compound & symmetry & system & theory & remark & result & measured \\
\hline
PbCuOF & P4/nmm & - & PBE & - & enthalpy of formation -0.99 eV per atom & - \\
MnNiAl$_{2}$ & P4/mmm, #123 & - & LDA & - & volumetric mass density 5.912 g/cm^3; average nearest-neighbour interatomic distance 2.470 Å; a-axis lattice constant 2.767 Å; lattice parameter c 6.150 Å; average distance from the Al site to its 12 nearest neighbors 2.581 Å & - \\
VMoGeSi$_{3}$ & Amm2, #38 & at 3 GPa & PBEsol & - & electronic DOS in a window of about ±0.2 eV centered on the Fermi energy 0.362 states/eV per atom & - \\
BaSrZrPbO6 & F-43m & - & SCAN & doubtful & hole effective mass (harmonic mean over directions) 1.304 mₑ & - \\
TaNBr & Cmmm, #65 & - & PET-OMat-S (machine-learned potential) & - & mean atomic volume 17.5 A^3/atom & - \\
YC2 & P6/mmm & - & PW91 & - & mean atomic volume 11.0 A^3/atom & YC2 (I4/mmm): volume = 13.95 Å³/atom (diffraction) \\
wurtzite CdSe & P63mc & +1% uniaxial strain along [0001] & PBE & - & energy difference ΔE with respect to the unstrained lattice 0.541 meV/atom; longitudinal stress in uniaxial tension (+) or compression (−) 0.575 GPa & - \\
ordered Ga$_{0.5}$Al$_{0.5}$P$_{0.5}$Sb$_{0.5}$ & P3m1, #156 & - & MACE-MPA-0 (machine-learned potential) & without LO-TO splitting & maximum zone-center phonon frequency (no LO-TO splitting) 368 cm⁻¹ & - \\
ZnMn2Se4 & Fd-3m & +2.4% biaxial strain in the (001) plane, other dimensions held & PBE & - & average nearest-neighbour interatomic distance 2.549 Å; shortest bond length from Se to its first coordination sphere 2.532 Å; maximum distance from Se to its first-shell neighbors 2.625 Å & - \\
beta-tin Ge & I41/amd & - & PBEsol & - & mean atomic volume 18.3 A^3/atom & Ge (Fd-3m): volume = 22.63 Å³/atom (diffraction) \\
ZnSiN$_{2}$ (zinc silicon nitride) & P2$_{1}$/c, #14 & at 5 GPa & PBE0@PBE & - & computed energy band gap 5.60 eV & - \\
PbCd2ZnSe4 & P3m1 & at 3 GPa & PBE & - & a-axis lattice constant 4.195 Å; lattice parameter c 14.93 Å; volumetric mass density 5.934 g/cm^3; average nearest-neighbour interatomic distance 2.593 Å; shortest bond length from Zn to its first coordination sphere 2.476 Å; maximum distance from Zn to its first-shell neighbors 2.504 Å & - \\